Pd3Zn (P-6m2) by DFT-HSE06 -> density of states N(E) averaged over approximately EF ± 0.2 eV 0.400 states/eV per atom, ⟨vF⟩ 6.615 10⁵ m/s
PbTlTeBr (R3m, rhombohedral) by PET-OMAD-S (machine-learned potential) -> c44 13.66 GPa, ν (Hill average) 0.338, isotropic aggregate VP 2.288 km/s, transverse acoustic velocity vT in polycrystalline form 1.132 km/s, elastic Debye temperature θD 116.0 K
Ir3Se8 (R-3, rhombohedral) by DFT-r2SCAN -> bulk modulus K 97 GPa
Al2Hg (Fm-3m, cubic) by DFT-r2SCAN -> a 6.249 Å, theoretical density 6.929 g/cm³, average nearest-neighbor distance ⟨dNN⟩ 2.706 Å, mean interatomic distance between mercury and its 8 nearest neighbouring atoms 2.706 Å
L12 Pt3Sn (Pm-3m) by HSE12s -> volume per atom 16.1 Å³ per atom; vs measured: volume = 16.00 Å³/atom (diffraction)
GaAl2In3Sb6 (C2/m, monoclinic) by HISS -> volume per atom 25.4 Å³ per atom
Be2SSe (P-4m2) by vdW-DF3-opt2 -> volume per atom 15.7 Å³ per atom
Zn3Cd2S4Se (Imm2, orthorhombic) by PET-OMat-S (machine-learned potential) -> G_Hill 24.99 GPa, modulus of elasticity (Hill average) 65.73 GPa, ν (Hill average) 0.315, isotropic aggregate VP 4.529 km/s, transverse acoustic velocity vT in polycrystalline form 2.353 km/s, elastic Debye temperature θD 275.2 K
BiInRb2I6 (R3, rhombohedral) by DSH -> computed Eg (direct) 1.318 eV
Sr2Ca2Ru4SiGe3 (I4mm), +1.6% biaxial strain in the (001) plane by MACE-MPA-0 (machine-learned potential) (remark: without LO-TO splitting) -> maximum zone-center phonon frequency (no LO-TO splitting) 323 cm-1
alpha-PdTi by DFT-PBEsol -> wavenumber of the lowest-lying optical phonon at the Brillouin zone centre (negative if imaginary) 79.24 cm-1
Pt4Ta (I4/m, tetragonal) by HSEsol -> volume per atom 15.1 Å³ per atom
Ga5N4P (R3m, rhombohedral) by rMS-RPBEl -> computed bandgap 0.00 eV
Pb7Si3C4 (R3m) by DFT-PBEsol -> density of states N(E) averaged over approximately EF ± 0.4 eV 0.352 states/eV per atom
CrNb6 (C2/m, monoclinic) by N12 -> volume per atom 16.8 Å³ per atom
Ga2O3 (Ia-3) by M08-HX -> computed Eg (direct) 8.036 eV; vs measured: Ga2O3 (β, monoclinic, C2/m): smallest direct gap = 4.76 eV
YZrInGa (P4mm), on the lattice of ScZrInGa by DFT-PBEsol (remark: doubtful) -> ⟨vF⟩ 3.070 10⁵ m/s
Bi3Hf2Cu (P-4m2, tetragonal) by DFT-HSE06 (remark: without LO-TO splitting) -> maximum zone-center phonon frequency (no LO-TO splitting) 143 cm-1
Zn3CdO4 (P-4m2, tetragonal) by LDA+U -> computed Eg (direct) 0.754 eV; vs measured: Zn3CdO4 (alloy, P63mc): band gap = 2.46 eV (film, near-band-edge luminescence)
KNaPbHgCl6 (R3) by DFT-PBEsol -> effective mass of electrons 0.64 m_0
SrClI (P3m1, trigonal) by DFT (LDA) -> wavenumber of the lowest-lying optical phonon at the Brillouin zone centre (negative if imaginary) 99.27 cm-1
Zn2SiO4-III (Pnma), -1% biaxial strain in the (010) plane by DFT-r2SCAN -> a 10.18 Å, lattice constant b 6.719 Å, c 5.014 Å, theoretical density 4.318 g/cm³, average nearest-neighbor distance ⟨dNN⟩ 1.721 Å, shortest O–neighbor distance in the first coordination shell 1.626 Å; vs measured: Zn2SiO4 (Pnma): a = 10.29, b = 6.671, c = 5.069 Å (synchrotron powder XRD, on the paper's own axes); unstrained Zn2SiO4 (willemite, R-3): density = 3.9 g/cm³
half-Heusler NaZnSb (F-43m) by PET-OMat-S (machine-learned potential) -> volume per atom 24.1 Å³ per atom; vs measured: NaZnSb (P4/nmm): volume = 24.61 Å³/atom (diffraction)
CaGeSe2 (Pm, monoclinic) by GW (G0W0 from HSE06) -> computed bandgap 1.16 eV